Calculated properties

NbAs in I41md
functional: AM05
mean atomic volume: 17.3 A^3/atom
measured: volume 17.39 Å³/atom (diffraction)

WMo₅ in #123, -0.8% uniaxial strain along [001]
functional: EAM (force field)
mean atomic volume: 15.7 A^3/atom

RuCoNiSi6 in P3m1, -1% uniaxial strain along [1-100]
functional: DFT-PBEsol
mean atomic volume: 13.3 A^3/atom

akimotoite (MgSiO3) in R-3
functional: SevenNet-l3i5+D3(BJ) (machine-learned potential)
mean atomic volume: 8.9 A^3/atom
measured: volume 8.75 Å³/atom (diffraction)

CoCrO4 in Cmcm
functional: DFT-PBEsol
mean atomic volume: 10.4 A^3/atom
measured: volume 11.92 Å³/atom (diffraction)

Ti₂PdZn in #123, -3% biaxial strain in the (001) plane
functional: DFT-PBEsol
mean atomic volume: 14.9 A^3/atom

Zn6PAs3 in R-3m
functional: PBE+D3(BJ)
mean atomic volume: 19.6 A^3/atom

PbSiC₂ in #186
functional: r²SCAN+D3(BJ)
mean atomic volume: 14.1 A^3/atom

B20 CoSi in P213, -2% biaxial strain in the (001) plane
functional: GFN1-xTB (tight binding)
mean atomic volume: 11.2 A^3/atom

ordered GaTe₀.₇₅S₀.₂₅ in #156
functional: PBE+D3
mean atomic volume: 28.8 A^3/atom

fluorite-type cobalt disilicide in #225, +0.5% biaxial strain in the (001) plane
functional: MACE-MPA-0 (machine-learned potential)
mean atomic volume: 13.0 A^3/atom
measured: unstrained CoSi2 (Fm-3m): volume 12.87 Å³/atom (diffraction)

Si3GeSn2 in Cm
functional: MACE-MPA-0 (machine-learned potential)
mean atomic volume: 25.4 A^3/atom

NiCu₂Al in #166, +2.25% uniaxial strain along [0001]
functional: vdW-DF-cx
mean atomic volume: 12.3 A^3/atom

cubic perovskite lead metastannate in #221
functional: DFT (LDA)
mean atomic volume: 13.2 A^3/atom
measured: PbSnO3 (Fd-3m): volume 15.39 Å³/atom (diffraction)

lithium aluminum tetrabromide in #65
functional: DFT (LDA)
mean atomic volume: 23.4 A^3/atom

Cd2ZnSSe2 in Cm
functional: DFT-PBEsol
mean atomic volume: 25.0 A^3/atom